Relaxed structures from a DFT study of interstitial Cl in Sb2Se3 (Pnma)

They can include metastable forms and reference structures, such as a clean host or a free molecule. Learned potentials proposed many of the starting structures, and made any amorphous part.

A periodic cell (ClSb24Se36, charge +1), relaxed in r2SCAN+rVV10:
61
Lattice="0 0 -11.609 0 -11.9659 0 -12.0115 0 0" pbc="T T T"
Cl -1.458 -4.07 -11.345
Sb -4.278 -8.943 -11.119
Sb -4.354 -0.984 -11.061
Se -10.42 -9.089 -10.963
Sb -4.339 -4.965 -11.018
Se -10.312 -5.104 -10.875
Se -10.618 -1.069 -10.911
Se -6.65 -8.965 -10.063
Se -6.742 -4.993 -10.02
Se -6.733 -0.972 -10.004
Sb -11.603 -7.041 -9.682
Sb -11.722 -10.976 -9.536
Se -3.453 -10.941 -9.306
Se -3.444 -6.954 -9.304
Sb -11.574 -3.247 -9.325
Se -3.563 -2.973 -9.252
Se -9.489 -11.047 -8.054
Se -9.492 -7.091 -8.012
Se -9.353 -3.055 -7.96
Sb -5.632 -10.902 -7.741
Sb -5.623 -6.946 -7.724
Sb -5.732 -2.948 -7.711
Se -0.554 -5.103 -7.331
Se -0.572 -1.049 -7.307
Se -0.605 -9 -7.188
Se -4.439 -8.917 -6.355
Se -4.496 -4.932 -6.365
Se -4.517 -0.945 -6.389
Sb -10.147 -9.138 -6.264
Sb -10.208 -5.073 -6.175
Sb -10.227 -1.102 -6.131
Sb -1.64 -10.873 -5.457
Sb -1.747 -3.025 -5.502
Se -7.545 -10.978 -5.159
Sb -1.785 -7.02 -5.221
Se -7.541 -7.003 -5.135
Se -7.56 -3.03 -5.093
Se -11.305 -11.045 -4.37
Se -11.392 -3.027 -4.373
Se -11.39 -6.887 -4.146
Sb -6.38 -8.997 -3.758
Sb -6.377 -5.03 -3.752
Sb -6.382 -1.021 -3.762
Se -2.729 -1.116 -3.724
Se -2.397 -9.034 -3.528
Se -2.542 -5.002 -3.542
Se -8.556 -8.977 -2.216
Se -8.563 -4.995 -2.193
Se -8.564 -0.988 -2.206
Sb -0.328 -5.078 -2.096
Sb -0.165 -8.986 -1.915
Se -2.034 -2.204 -1.727
Sb -11.951 -0.663 -1.634
Se -5.368 -10.96 -1.458
Se -5.364 -6.979 -1.467
Se -5.423 -2.955 -1.436
Se -1.388 -7.085 -0.679
Se -1.527 -10.827 -0.594
Sb -7.756 -10.953 -0.413
Sb -7.737 -6.975 -0.381
Sb -7.789 -3.007 -0.394

A periodic cell (ClSb24Se36, charge +1), relaxed in r2SCAN+rVV10:
61
Lattice="0 0 -11.609 0 -11.9659 0 -12.0115 0 0" pbc="T T T"
Se -0.94 -9.781 -11.454
Sb -4.216 -8.94 -11.062
Sb -4.209 -4.93 -11.124
Se -10.584 -0.967 -10.956
Sb -4.398 -0.983 -10.995
Cl -10.124 -8.523 -10.949
Se -10.382 -4.945 -10.938
Se -6.571 -4.958 -10.055
Se -6.61 -8.929 -10.037
Se -6.784 -0.984 -9.929
Sb -11.655 -3.026 -9.652
Sb -11.509 -6.894 -9.488
Se -3.454 -10.96 -9.282
Se -3.336 -6.959 -9.337
Se -3.401 -2.963 -9.285
Sb -11.792 -11.228 -9.207
Se -9.446 -10.912 -8.106
Se -9.444 -2.972 -8.096
Se -9.341 -6.995 -8.016
Sb -5.611 -10.902 -7.688
Sb -5.501 -6.934 -7.718
Sb -5.583 -2.949 -7.718
Se -0.489 -5.073 -7.37
Se -0.546 -8.985 -7.253
Se -0.542 -1.052 -7.252
Se -4.376 -4.924 -6.351
Se -4.436 -0.933 -6.361
Se -4.354 -8.92 -6.345
Sb -10.092 -4.958 -6.303
Sb -10.15 -9.023 -6.206
Sb -10.142 -1.065 -6.192
Sb -1.634 -6.955 -5.366
Sb -1.632 -10.952 -5.291
Sb -1.696 -3.041 -5.336
Se -7.499 -3.006 -5.154
Se -7.516 -10.974 -5.146
Se -7.445 -6.996 -5.144
Se -11.233 -6.92 -4.361
Se -11.25 -2.974 -4.437
Se -11.24 -10.99 -4.301
Sb -6.319 -8.99 -3.757
Sb -6.375 -1.001 -3.756
Sb -6.312 -4.991 -3.744
Se -2.402 -1.106 -3.588
Se -2.278 -8.955 -3.468
Se -2.331 -4.948 -3.537
Se -8.487 -8.943 -2.205
Se -8.501 -4.976 -2.225
Se -8.549 -0.987 -2.177
Sb -0.016 -8.639 -2.143
Sb -0.135 -4.832 -1.957
Sb -0.234 -1.092 -1.903
Se -5.233 -6.942 -1.518
Se -5.419 -10.972 -1.409
Se -5.346 -2.97 -1.443
Se -2.078 -11.518 -0.894
Se -1.295 -6.801 -0.744
Se -1.476 -3.031 -0.602
Sb -7.776 -10.96 -0.358
Sb -7.604 -6.98 -0.424
Sb -7.728 -3.014 -0.387

A periodic cell (ClSb48Se72, charge +1), relaxed in r2SCAN+rVV10:
121
Lattice="0 11.9659 11.609 0 11.9659 -11.609 -12.0115 0 11.609" pbc="T T T"
Se -0.578 10.804 -7.458
Se -0.553 14.858 -7.401
Sb -1.719 8.871 -5.391
Sb -1.73 12.841 -5.426
Sb -6.348 10.898 -3.832
Se -2.461 10.856 -3.622
Se -2.492 14.755 -3.625
Se -2.495 6.947 -3.539
Se -8.515 10.924 -2.247
Sb -0.321 10.835 -1.988
Sb -0.338 14.691 -2.043
Sb -0.334 6.979 -1.927
Sb -0.349 18.598 -1.921
Sb -0.296 3.141 -1.817
Se -5.413 8.902 -1.469
Se -5.272 12.917 -1.542
Se -5.375 16.866 -1.46
Se -1.546 16.58 -0.659
Se -1.562 8.935 -0.628
Se -1.535 12.765 -0.641
Se -1.965 20.179 -0.603
Se -1.568 5.081 -0.544
Sb -7.647 12.886 -0.469
Sb -7.788 8.921 -0.422
Se -0.441 21.827 0.024
Sb -4.309 6.904 0.451
Sb -4.262 10.901 0.475
Sb -4.274 14.894 0.475
Cl -10.194 11.55 0.568
Sb -4.416 18.834 0.604
Se -6.685 6.918 1.503
Se -6.645 10.907 1.507
Se -6.64 14.885 1.548
Se -6.793 18.852 1.657
Sb -11.616 13.097 2.088
Se -3.485 4.924 2.263
Se -3.468 8.899 2.257
Se -3.451 12.873 2.269
Se -3.462 16.871 2.311
Se -3.512 20.842 2.303
Se -9.45 8.864 3.382
Se -9.405 12.929 3.547
Se -9.488 16.976 3.631
Sb -5.649 4.926 3.825
Sb -5.604 8.92 3.859
Sb -5.599 12.885 3.876
Sb -5.653 16.872 3.857
Sb -5.688 20.87 3.862
Se -0.611 18.696 4.317
Se -0.668 14.83 4.365
Se -0.652 6.982 4.469
Se -0.676 10.885 4.487
Se -4.474 2.934 5.184
Se -4.462 6.907 5.202
Sb -10.211 10.827 5.231
Se -4.42 10.881 5.241
Se -4.439 14.873 5.229
Se -4.486 18.883 5.211
Se -4.473 22.876 5.194
Sb -10.239 6.763 5.422
Sb -10.217 14.852 5.394
Sb -10.255 18.869 5.464
Sb -1.748 4.933 6.225
Sb -1.706 12.973 6.214
Se -7.544 0.929 6.439
Se -7.564 4.921 6.419
Se -7.552 8.889 6.425
Se -7.525 12.87 6.448
Sb -1.782 16.838 6.364
Sb -1.74 8.949 6.453
Se -7.532 16.855 6.459
Se -7.545 20.865 6.464
Se -11.321 12.796 7.145
Se -11.309 4.947 7.225
Se -11.311 8.862 7.184
Se -11.374 16.783 7.268
Sb -6.38 2.92 7.805
Sb -6.389 6.895 7.794
Sb -6.375 10.858 7.813
Sb -6.351 14.863 7.82
Sb -6.367 18.86 7.828
Se -2.532 6.739 8.07
Se -2.459 14.969 8.145
Se -2.444 10.938 8.257
Se -8.547 2.924 9.364
Se -8.552 6.897 9.378
Se -8.542 10.892 9.377
Sb -0.113 11.283 9.365
Se -8.525 14.867 9.37
Se -8.551 18.872 9.389
Se -5.392 8.875 10.143
Se -5.326 12.874 10.127
Se -5.376 16.884 10.119
Se -1.414 13.116 10.983
Sb -7.76 4.883 11.18
Sb -7.775 8.903 11.167
Sb -7.705 12.897 11.186
Sb -7.76 16.889 11.18
Sb -4.239 10.863 12.054
Sb -4.244 14.872 12.063
Se -10.446 10.847 12.249
Se -10.437 14.698 12.198
Se -10.586 18.667 12.225
Se -10.471 3.14 12.33
Se -10.477 7.004 12.27
Se -6.614 10.887 13.102
Se -6.628 14.876 13.116
Sb -11.674 16.664 13.493
Sb -11.657 8.934 13.643
Sb -11.656 12.801 13.587
Sb -11.67 5.06 13.699
Se -3.448 12.882 13.85
Sb -11.802 20.466 13.987
Se -9.501 16.794 15.088
Se -9.502 12.798 15.186
Se -9.531 8.923 15.259
Sb -5.626 12.905 15.418
Sb -10.214 14.864 16.89
Sb -10.266 10.889 17.077
Se -11.327 13.063 18.865
Se -11.379 8.938 19.138

A periodic cell (ClSb48Se72, charge +2, atomic moments summing to 0.7 μB), relaxed in r2SCAN+rVV10:
121
Lattice="0 11.9659 11.609 0 11.9659 -11.609 -12.0115 0 11.609" pbc="T T T"
Se -0.512 14.844 -7.488
Se -0.566 10.818 -7.422
Sb -1.713 12.917 -5.404
Sb -1.787 8.921 -5.291
Sb -6.395 10.93 -3.804
Se -2.476 10.99 -3.578
Se -2.447 14.861 -3.636
Se -2.482 7.082 -3.511
Sb -0.247 3.351 -2.328
Se -8.575 10.928 -2.244
Sb -0.328 18.704 -2.052
Sb -0.305 14.852 -1.976
Sb -0.288 7.189 -1.874
Sb -0.324 11.005 -1.939
Se -5.333 16.931 -1.551
Se -5.385 8.946 -1.5
Se -5.436 12.931 -1.49
Se -1.405 5.19 -0.687
Se -1.552 16.776 -0.67
Se -1.549 20.597 -0.689
Se -1.57 9.113 -0.575
Se -1.573 12.949 -0.645
Sb -7.771 8.943 -0.451
Sb -7.807 12.934 -0.435
Se -0.507 1.836 -0.081
Sb -4.254 6.945 0.424
Sb -4.312 10.942 0.442
Sb -4.294 14.933 0.444
Sb -4.301 18.929 0.441
Se -10.627 10.727 0.593
Se -6.632 6.934 1.479
Se -6.688 10.944 1.5
Se -6.669 14.938 1.486
Se -3.441 4.937 2.218
Se -3.494 8.947 2.237
Se -3.477 12.936 2.234
Se -3.47 16.91 2.232
Se -3.478 20.9 2.265
Sb -11.665 12.579 2.37
Se -9.503 8.802 3.444
Se -9.34 12.869 3.429
Se -9.382 16.975 3.516
Sb -5.617 4.947 3.797
Sb -5.659 8.942 3.806
Sb -5.621 12.944 3.823
Sb -5.614 16.927 3.832
Sb -5.659 20.917 3.839
Se -0.535 6.888 4.183
Se -0.689 18.839 4.328
Se -0.689 10.988 4.437
Se -0.723 14.9 4.472
Se -4.466 2.961 5.185
Sb -10.241 6.921 5.223
Se -4.476 6.948 5.163
Se -4.481 10.933 5.173
Se -4.439 14.926 5.198
Se -4.445 18.916 5.187
Se -4.477 22.906 5.193
Sb -10.173 14.868 5.271
Sb -10.187 18.87 5.35
Sb -10.208 10.804 5.383
Sb -1.708 4.875 6.158
Sb -1.774 8.872 6.178
Sb -1.761 16.989 6.185
Sb -1.776 12.934 6.333
Se -7.566 0.954 6.426
Se -7.566 4.945 6.407
Se -7.577 8.934 6.392
Se -7.552 12.914 6.406
Se -7.522 16.908 6.422
Se -7.536 20.893 6.424
Se -11.278 12.883 7.13
Se -11.298 16.814 7.129
Se -11.318 8.989 7.163
Se -11.387 5.097 7.3
Sb -6.397 2.954 7.774
Sb -6.406 6.93 7.781
Sb -6.405 10.909 7.783
Sb -6.381 14.889 7.797
Sb -6.352 18.9 7.795
Se -2.487 6.777 7.958
Se -2.574 10.695 7.992
Se -2.546 14.983 8.151
Se -8.57 6.95 9.339
Se -8.551 14.919 9.349
Se -8.525 18.902 9.349
Se -8.56 2.971 9.356
Se -8.572 10.915 9.351
Sb -0.383 10.626 9.558
Se -5.39 8.931 10.113
Se -5.413 12.896 10.108
Se -5.333 16.905 10.09
Se -2.057 12.302 10.708
Sb -7.702 4.948 11.132
Sb -7.79 12.915 11.143
Sb -7.772 8.902 11.158
Sb -7.706 16.915 11.159
Sb -4.241 14.907 12.044
Sb -4.41 10.91 12.165
Se -10.464 14.857 12.219
Se -10.454 18.706 12.174
Cl -10.226 3.465 12.252
Se -10.477 7.153 12.278
Se -10.48 11.021 12.252
Se -6.664 6.948 13.125
Se -6.617 14.906 13.08
Se -6.789 10.922 13.213
Sb -11.689 16.814 13.548
Sb -11.707 20.683 13.461
Sb -11.685 12.94 13.599
Sb -11.598 5.126 13.691
Sb -11.675 9.057 13.656
Se -3.494 12.902 13.87
Se -9.498 9.045 15.21
Se -9.561 12.939 15.234
Se -9.535 16.798 15.158
Sb -5.663 12.931 15.452
Sb -10.289 14.878 17.024
Sb -10.295 10.906 17.056
Se -11.397 8.822 18.849
Se -11.453 12.948 19.103

A periodic cell (ClSb48Se72, charge -1), relaxed in r2SCAN+rVV10:
121
Lattice="0 11.9659 11.609 0 11.9659 -11.609 -12.0115 0 11.609" pbc="T T T"
Se -0.765 14.956 -7.354
Se -0.733 10.919 -7.28
Sb -1.784 12.953 -5.363
Sb -1.78 8.95 -5.346
Sb -6.396 10.972 -3.804
Se -2.549 6.951 -3.526
Se -2.559 10.959 -3.544
Se -2.551 14.958 -3.55
Se -8.544 10.968 -2.227
Sb -0.346 2.988 -1.976
Sb -0.365 6.989 -1.984
Sb -0.358 10.964 -2.028
Sb -0.356 14.954 -2.026
Sb -0.356 18.943 -2.023
Se -5.347 12.943 -1.519
Se -5.345 16.967 -1.513
Se -5.367 9.021 -1.429
Se -1.576 4.98 -0.659
Se -1.512 12.953 -0.652
Se -1.554 8.984 -0.639
Se -1.512 16.957 -0.65
Se -1.554 20.927 -0.639
Sb -7.756 9.007 -0.402
Sb -7.703 12.994 -0.406
Sb -4.28 7.012 0.44
Sb -4.136 14.963 0.397
Sb -4.246 10.999 0.481
Sb -4.249 18.923 0.486
Se -10.542 10.969 0.62
Se -6.524 14.952 1.375
Se -6.661 6.969 1.493
Se -6.632 11.004 1.537
Sb -11.838 12.932 1.952
Se -3.51 4.987 2.247
Se -3.425 12.988 2.248
Se -3.477 8.967 2.259
Se -3.434 16.928 2.25
Se -3.48 20.953 2.261
Se -9.517 8.976 3.547
Se -9.684 12.861 3.503
Se -9.687 17.052 3.503
Sb -5.676 4.988 3.816
Sb -5.643 8.986 3.848
Sb -5.596 12.969 3.928
Sb -5.602 16.959 3.949
Sb -5.644 20.94 3.853
Se -0.733 7.028 4.328
Se -0.654 10.98 4.316
Cl -7.585 14.96 4.291
Se -0.639 14.956 4.316
Se -0.657 18.934 4.313
Se -4.508 2.993 5.19
Se -4.485 6.961 5.181
Se -4.391 10.888 5.215
Sb -10.332 14.955 5.213
Se -4.335 14.958 5.227
Se -4.386 19.035 5.219
Se -4.485 22.959 5.181
Sb -10.284 6.983 5.359
Sb -10.347 10.955 5.354
Sb -10.348 18.958 5.354
Sb -1.783 4.999 6.244
Sb -1.781 8.997 6.263
Sb -1.738 12.966 6.265
Sb -1.738 16.948 6.267
Se -7.564 1 6.446
Se -7.562 4.978 6.444
Se -7.554 8.96 6.422
Se -7.552 20.944 6.423
Se -7.447 12.833 6.471
Se -7.437 17.079 6.47
Se -11.362 4.979 7.31
Se -11.4 8.944 7.317
Se -11.413 12.96 7.288
Se -11.412 16.954 7.287
Sb -6.378 2.985 7.815
Sb -6.393 6.965 7.804
Sb -6.319 10.886 7.828
Sb -6.351 14.948 7.801
Sb -6.311 19.019 7.837
Se -2.556 6.99 8.067
Se -2.544 10.994 8.083
Se -2.51 14.957 8.072
Se -8.545 14.956 9.319
Se -8.545 2.989 9.385
Se -8.541 6.971 9.383
Se -8.514 10.919 9.373
Se -8.511 18.99 9.373
Sb -0.366 10.957 9.63
Se -5.378 12.962 10.094
Se -5.376 16.95 10.096
Se -5.368 8.926 10.18
Se -1.578 12.967 10.953
Sb -7.761 12.939 11.143
Sb -7.759 16.964 11.143
Sb -7.703 4.944 11.203
Sb -7.756 8.93 11.207
Sb -4.286 10.942 12.049
Sb -4.284 14.96 12.051
Se -10.544 6.98 12.228
Se -10.485 10.973 12.226
Se -10.477 14.957 12.227
Se -10.485 18.941 12.226
Se -10.573 2.992 12.313
Se -6.636 6.944 13.146
Se -6.665 10.979 13.103
Se -6.667 14.957 13.091
Sb -11.842 5.019 13.561
Sb -11.685 8.995 13.577
Sb -11.662 12.968 13.588
Sb -11.665 16.947 13.586
Sb -11.684 20.922 13.579
Se -3.514 12.962 13.857
Se -9.518 8.973 15.156
Se -9.491 12.957 15.162
Se -9.493 16.956 15.162
Sb -5.679 12.973 15.425
Sb -10.281 10.962 16.97
Sb -10.27 14.956 16.971
Se -11.404 9.006 18.927
Se -11.363 12.968 18.921

A periodic cell (ClSb48Se72, charge +1), relaxed in r2SCAN+rVV10:
121
Lattice="0 11.9659 11.609 0 11.9659 -11.609 -12.0115 0 11.609" pbc="T T T"
Se -0.556 10.905 -7.426
Se -0.547 14.92 -7.431
Sb -1.721 12.961 -5.39
Sb -1.774 8.951 -5.324
Sb -6.379 10.954 -3.817
Se -2.502 11.013 -3.584
Se -2.474 14.924 -3.628
Se -2.459 7.097 -3.539
Sb -0.204 3.376 -2.156
Se -8.548 10.955 -2.244
Sb -0.341 11.049 -1.959
Sb -0.306 14.915 -1.994
Sb -0.33 18.783 -2.04
Sb -0.27 7.234 -1.911
Se -5.377 8.969 -1.498
Se -5.4 12.953 -1.483
Se -5.337 16.954 -1.544
Se -1.421 5.262 -0.695
Se -1.573 12.997 -0.658
Se -1.551 16.849 -0.678
Se -1.544 20.693 -0.693
Se -1.571 9.128 -0.601
Sb -7.76 8.974 -0.441
Sb -7.776 12.958 -0.431
Se -1.021 2.072 0.035
Sb -4.27 6.98 0.432
Sb -4.296 10.961 0.45
Sb -4.278 14.963 0.443
Sb -4.287 18.943 0.451
Se -10.629 10.882 0.552
Se -6.645 6.959 1.491
Se -6.67 10.976 1.51
Se -6.654 14.957 1.488
Se -3.459 4.956 2.222
Se -3.481 8.965 2.248
Se -3.475 12.964 2.239
Se -3.462 16.944 2.246
Se -3.491 20.92 2.269
Sb -11.675 12.706 2.355
Se -9.472 8.926 3.426
Se -9.344 12.948 3.458
Se -9.366 16.985 3.526
Sb -5.636 4.969 3.799
Sb -5.659 8.966 3.806
Sb -5.617 12.967 3.842
Sb -5.67 20.92 3.837
Sb -5.611 16.936 3.852
Se -0.535 6.922 4.166
Se -0.655 18.921 4.29
Se -0.661 11.019 4.384
Se -0.675 14.957 4.421
Se -4.477 2.971 5.166
Se -4.475 6.97 5.16
Se -4.474 10.951 5.175
Se -4.427 14.946 5.213
Se -4.454 18.93 5.202
Se -4.499 22.928 5.18
Sb -10.229 6.977 5.255
Sb -10.186 10.863 5.339
Sb -10.194 14.929 5.306
Sb -10.191 18.951 5.339
Sb -1.72 4.927 6.176
Sb -1.761 8.914 6.182
Sb -1.713 17.005 6.184
Sb -1.724 12.975 6.316
Se -7.559 0.986 6.435
Se -7.545 4.967 6.404
Se -7.563 8.975 6.398
Se -7.543 12.953 6.423
Se -7.522 16.93 6.437
Se -7.542 20.919 6.431
Se -11.319 9.047 7.147
Se -11.336 5.137 7.229
Se -11.305 12.936 7.169
Se -11.321 16.885 7.168
Sb -6.369 2.986 7.78
Sb -6.394 6.973 7.787
Sb -6.402 10.951 7.81
Sb -6.379 14.923 7.828
Sb -6.357 18.92 7.81
Se -2.494 6.863 7.973
Se -2.529 10.761 7.964
Se -2.448 15.024 8.143
Se -8.564 6.955 9.335
Se -8.533 2.984 9.354
Se -8.584 10.939 9.354
Se -8.563 14.948 9.358
Se -8.53 18.942 9.357
Sb -0.339 10.716 9.604
Se -5.405 8.942 10.1
Se -5.462 12.921 10.123
Se -5.362 16.938 10.098
Se -2.16 12.305 10.615
Sb -7.71 4.96 11.139
Sb -7.781 8.92 11.161
Sb -7.828 12.933 11.174
Sb -7.736 16.938 11.171
Sb -4.297 14.931 12.076
Sb -4.458 10.933 12.165
Se -10.507 11.05 12.238
Se -10.486 14.924 12.211
Se -10.456 18.811 12.182
Cl -10.261 3.396 12.271
Se -10.465 7.154 12.266
Se -6.657 6.971 13.118
Se -6.689 14.943 13.117
Se -6.847 10.932 13.226
Sb -11.674 20.814 13.481
Sb -11.674 12.986 13.621
Sb -11.672 16.899 13.574
Sb -11.57 5.145 13.708
Sb -11.664 9.069 13.655
Se -3.535 12.921 13.871
Se -9.506 16.88 15.144
Se -9.48 9.057 15.187
Se -9.525 12.988 15.209
Sb -5.709 12.946 15.44
Sb -10.279 10.984 17.039
Sb -10.265 14.955 17.031
Se -11.374 8.874 18.824
Se -11.378 12.967 19.022

A periodic cell (ClSb48Se72, charge +3), relaxed in r2SCAN+rVV10:
121
Lattice="0 11.9659 11.609 0 11.9659 -11.609 -12.0115 0 11.609" pbc="T T T"
Se -0.783 11.036 -7.469
Se -0.714 15.015 -7.397
Sb -2.095 13.126 -5.549
Sb -1.766 9.078 -5.443
Sb -6.343 10.952 -3.844
Se -2.574 11.077 -3.652
Se -2.542 7.068 -3.6
Se -2.601 15.012 -3.624
Se -8.527 10.928 -2.266
Sb -0.354 7.084 -2.117
Sb -0.357 18.947 -2.074
Sb -0.359 3.068 -2.014
Sb -0.453 11.053 -1.994
Sb -0.447 14.989 -1.981
Se -5.346 8.961 -1.479
Se -5.366 12.931 -1.471
Se -5.375 16.86 -1.485
Se -1.511 5.105 -0.669
Se -1.548 9.081 -0.688
Se -1.581 16.957 -0.684
Se -1.535 20.952 -0.662
Se -1.625 13.013 -0.616
Sb -7.757 8.952 -0.503
Sb -7.755 12.878 -0.427
Sb -4.268 10.932 0.375
Sb -4.294 14.941 0.419
Sb -4.216 18.827 0.546
Sb -4.18 6.996 0.589
Se -10.523 11.002 0.557
Se -6.636 10.942 1.491
Se -6.657 14.892 1.537
Se -6.667 18.813 1.513
Se -6.588 6.98 1.57
Sb -11.725 13.024 1.875
Se -3.464 12.939 2.242
Se -3.398 5.021 2.336
Se -3.46 9.014 2.317
Se -3.542 16.911 2.318
Se -3.502 20.866 2.28
Se -9.514 8.992 3.436
Se -9.482 13.022 3.377
Se -9.501 16.99 3.506
Sb -5.694 12.964 3.558
Sb -5.622 5.03 3.785
Sb -5.669 8.959 3.842
Sb -5.695 20.89 3.861
Sb -5.733 16.884 4.01
Se -0.648 7.042 4.301
Se -0.65 11.031 4.294
Se -0.664 15.006 4.302
Se -0.675 18.993 4.267
Sb -10.358 10.937 5.028
Sb -10.285 15.058 5.119
Se -4.525 2.943 5.166
Se -4.476 6.993 5.217
Se -4.513 10.981 5.185
Se -4.592 14.857 5.208
Se -4.484 18.916 5.226
Se -4.522 22.903 5.15
Sb -10.331 7.026 5.353
Sb -10.313 19.024 5.425
Sb -1.757 5.09 6.181
Sb -1.749 9.051 6.203
Sb -1.757 13.049 6.246
Sb -1.772 17.034 6.202
Se -7.57 0.949 6.406
Se -7.56 4.945 6.414
Se -7.551 20.932 6.425
Se -7.494 8.935 6.518
Se -7.506 16.94 6.507
Se -7.427 12.867 6.629
Cl -11.827 13.096 7.046
Se -11.396 9.087 7.215
Se -11.398 5.068 7.275
Se -11.395 16.975 7.256
Sb -6.35 2.937 7.716
Sb -5.945 10.722 7.696
Sb -6.316 6.873 7.775
Sb -6.329 18.972 7.779
Se -9.265 12.12 7.931
Se -2.543 7.034 8.016
Se -2.522 11.012 8.044
Se -2.549 15.039 8.039
Sb -6.275 15.087 8.09
Se -8.553 2.882 9.29
Se -8.517 6.871 9.369
Se -8.524 18.939 9.352
Se -8.098 10.898 9.533
Se -8.486 15.01 9.493
Sb -0.346 11.015 9.614
Se -5.387 8.898 10.141
Se -5.326 16.981 10.143
Se -5.282 13.014 10.237
Sb -7.816 4.796 11.033
Se -1.544 13.024 10.951
Sb -7.723 17.013 11.207
Sb -7.686 8.581 11.377
Sb -7.63 12.996 11.398
Sb -4.179 14.931 12.048
Sb -4.23 10.904 12.089
Se -10.514 3.074 12.154
Se -10.455 7.07 12.218
Se -10.473 11.041 12.183
Se -10.51 15.003 12.188
Se -10.497 18.95 12.193
Se -6.626 10.917 13.142
Se -6.564 15.003 13.149
Sb -11.754 20.95 13.432
Sb -11.701 5.074 13.466
Sb -11.619 9.072 13.602
Sb -11.657 13.008 13.552
Sb -11.674 16.982 13.594
Se -3.48 12.933 13.869
Se -9.497 13.023 15.138
Se -9.507 16.999 15.143
Se -9.479 9.034 15.173
Sb -5.713 12.937 15.371
Sb -10.285 15.011 16.939
Sb -10.281 11.048 16.955
Se -11.374 9.014 18.898
Se -11.388 13.022 18.909

A periodic cell (ClSb24Se36, charge +1), relaxed in r2SCAN+rVV10 with forces of up to 0.12 eV/Å left:
61
Lattice="0 0 -11.609 0 -11.9659 0 -12.0115 0 0" pbc="T T T"
Se -11.606 -9.933 -11.486
Sb -4.102 -8.889 -11.173
Sb -4.185 -4.899 -11.182
Sb -4.233 -0.94 -11.126
Se -10.419 -5.023 -10.89
Se -10.519 -1.168 -10.858
Cl -9.671 -8.419 -10.588
Se -6.472 -8.891 -10.161
Se -6.554 -4.91 -10.094
Se -6.602 -0.932 -10.062
Sb -11.711 -3.14 -9.635
Sb -11.505 -6.926 -9.354
Se -3.359 -6.904 -9.364
Sb -11.845 -11.393 -9.276
Se -3.385 -10.913 -9.338
Se -3.389 -2.908 -9.336
Se -9.578 -11.02 -8.024
Se -9.533 -3.039 -7.982
Sb -5.581 -10.882 -7.826
Se -9.387 -6.963 -7.815
Sb -5.558 -6.882 -7.818
Sb -5.581 -2.909 -7.811
Se -0.537 -5.128 -7.32
Se -0.639 -9.055 -7.232
Se -0.677 -1.156 -7.107
Se -4.437 -8.881 -6.43
Se -4.403 -4.895 -6.426
Se -4.452 -0.893 -6.408
Sb -10.176 -4.971 -6.168
Sb -10.278 -9.111 -6.12
Sb -10.275 -1.125 -6.114
Sb -1.774 -11.038 -5.354
Sb -1.789 -6.968 -5.427
Se -7.552 -10.945 -5.199
Se -7.473 -6.933 -5.161
Se -7.508 -2.972 -5.195
Sb -1.833 -3.001 -5.17
Se -11.424 -7.001 -4.274
Se -11.393 -3.036 -4.267
Se -11.403 -11.01 -4.243
Sb -6.351 -8.964 -3.834
Sb -6.309 -4.94 -3.811
Sb -6.381 -0.96 -3.828
Se -2.635 -8.972 -3.634
Se -2.465 -5.033 -3.473
Se -2.498 -1.036 -3.437
Sb -0.386 -8.751 -2.327
Se -8.484 -4.916 -2.251
Se -8.501 -8.896 -2.226
Se -8.535 -0.935 -2.215
Sb -0.278 -4.968 -1.899
Sb -0.242 -1.088 -1.904
Se -5.159 -6.911 -1.575
Se -5.328 -10.912 -1.505
Se -5.315 -2.915 -1.483
Se -1.549 -11.1 -0.696
Se -1.413 -6.935 -0.632
Se -1.506 -3.03 -0.568
Sb -7.701 -10.892 -0.452
Sb -7.534 -6.915 -0.5
Sb -7.698 -2.955 -0.434

A periodic cell (ClSb24Se36, charge +1), relaxed in r2SCAN+rVV10 with forces of up to 0.15 eV/Å left:
61
Lattice="0 0 -11.609 0 -11.9659 0 -12.0115 0 0" pbc="T T T"
Sb -4.371 -5.057 -11.198
Sb -4.316 -1.033 -11.172
Sb -4.336 -9.003 -11.147
Se -10.478 -9.034 -10.956
Se -10.514 -1.058 -11.044
Se -10.493 -5.011 -10.758
Se -6.701 -9.04 -10.059
Se -6.726 -5.03 -10.076
Se -6.685 -1.029 -10.111
Sb -11.714 -11.018 -9.786
Sb -11.774 -2.936 -9.578
Sb -11.755 -7.08 -9.494
Se -3.482 -11.012 -9.373
Se -3.502 -7.007 -9.359
Se -3.528 -3.045 -9.381
Se -9.545 -11.031 -8.129
Se -9.514 -7.024 -8.061
Se -9.544 -2.957 -8.094
Sb -5.635 -10.947 -7.789
Sb -5.675 -3.02 -7.78
Sb -5.649 -6.971 -7.737
Se -0.624 -5.008 -7.397
Se -0.68 -0.879 -7.383
Se -0.639 -8.965 -7.275
Se -4.472 -8.969 -6.395
Se -4.523 -4.966 -6.36
Sb -10.268 -0.965 -6.366
Se -4.516 -1.017 -6.403
Sb -10.252 -4.994 -6.281
Sb -10.239 -9.001 -6.208
Sb -1.875 -2.656 -5.683
Sb -1.589 -6.937 -5.5
Se -7.588 -11.021 -5.176
Sb -1.804 -10.842 -5.248
Se -7.604 -7.068 -5.208
Se -7.694 -3.012 -5.196
Se -11.236 -7.043 -4.415
Se -11.57 -3.085 -4.426
Se -11.398 -10.971 -4.283
Sb -6.447 -9.029 -3.782
Sb -6.546 -5.009 -3.837
Se -1.712 -4.675 -3.762
Sb -6.476 -1.059 -3.798
Se -2.547 -0.983 -3.594
Se -2.466 -8.905 -3.542
Cl -3.65 -5.744 -3.084
Se -8.63 -9.024 -2.229
Se -8.681 -5.047 -2.187
Se -8.633 -1.045 -2.232
Sb -0.274 -8.972 -2.024
Sb -0.329 -1.043 -2.041
Se -5.427 -11.011 -1.508
Sb -11.991 -4.997 -1.503
Se -5.447 -3.048 -1.503
Se -5.59 -7.064 -1.378
Se -1.507 -10.971 -0.702
Se -1.471 -6.941 -0.611
Se -1.518 -3.027 -0.598
Sb -7.8 -11.039 -0.425
Sb -7.942 -7.064 -0.352
Sb -7.806 -3.048 -0.411
